Calculated properties

TiTaRu4Al2 (R-3m), (11-20) surface, 6.4 Å film by GGA-PBEsol -> work function Φ 4.65 eV
CsCl-type SiCo(110) slab, 17.7 Å thick by GGA-PBEsol -> work function Φ 4.91 eV; vs expt.: SiCo (P213): work function = 4.87 eV (polycrystal)
MnNi₂Ge₂(001) slab (Cmcm, No. 63), 14.4 Å thick by LDA (remark: doubtful) -> work function Φ 4.91 eV
Ge2SSe, Sb substituting for S (site 1 of 2) in a sheet, 12.5% Sb by LDA -> work function Φ 4.56 eV
CdNiO₂, 2D slab by GGA-PBEsol -> work function Φ 4.73 eV
3R graphite (C), 2D slab, 4-layer by r²SCAN+rVV10 (remark: doubtful) -> work function Φ 4.33 eV; vs expt.: C (graphene, P63/mmc): work function = 4.6 eV (monolayer)
NbNi3 (Pmmn), (100) surface, 4.3 Å film by LDA -> work function Φ 4.86 eV
MnPS₃ (C2/m, No. 12), 2D slab, 2-layer by LDA (remark: not the ground state) -> work function Φ 5.36 eV; vs expt.: MnPS3 (layered MPS3 structure, C2/m): work function = 5.45 eV (few layers, 13 layers, (001) face, ARPES secondary electron cutoff)
Ti₂CoCu(010) slab (P2₁/m, No. 11), 9.0 Å thick by r²SCAN -> work function Φ 3.72 eV
Bi, film with its surfaces parallel to the (0001) planes, approximately 8 Å thick, with Sb on the outermost Bi sites by r²SCAN (remark: doubtful) -> work function Φ 4.83 eV
FePtNi₂(110) slab (Imma, No. 74), 4.2 Å thick by BLYP -> work function Φ 4.71 eV
ZrNiGe₂(100) slab (Pmn2₁, No. 31), 7.8 Å thick by vdW-DF-cx -> work function Φ 3.90 eV
ordered Hf₀.₅Zr₀.₅H₂(010) slab (C2/m, No. 12), 3.5 Å thick by GGA-PBE -> work function Φ 2.78 eV
NbWS₄ (Cm, No. 8), 2D slab, thickness 1 layer by RPBE -> work function Φ 5.83 eV
Hf₂SSe₂Te (Pm, No. 6), 2D slab, 4-layer by rev-vdW-DF2 (remark: doubtful) -> work function Φ 5.04 eV
CaB₆(110) slab (Pm3̄m, No. 221), 8.8 Å thick by HSE -> work function Φ 5.06 eV; vs expt.: CaB6 (Pm-3m): work function = 2.9 eV (effective Richardson value, thermionic emission)